{"compound": "AgScPBr", "space_group": "R3m", "method": "HSE06 hybrid DFT", "theoretical energy band gap [eV]": 2.30}
{"compound": "ordered BaZr0.5Ti0.5O3", "space_group": "Pmm2", "system": "+1.5% uniaxial strain along [001], other dimensions held", "observed": "unstrained BaZr0.5Ti0.5O3 (alloy, Pm-3m): band gap = 3.3 eV (diffuse reflectance)", "method": "WC", "theoretical energy band gap [eV]": 2.28}
{"compound": "wurtzite SiC", "system": "at 15 GPa", "observed": "SiC (2H, P63mc) at ambient pressure: band gap = 3.3 eV", "method": "GW (G0W0@PBE)", "theoretical energy band gap [eV]": 3.09}
{"compound": "Rh", "space_group": "Fm-3m", "observed": "band gap = 0 eV (a metal, no gap)", "method": "r2SCAN+rVV10", "theoretical energy band gap [eV]": 0.00}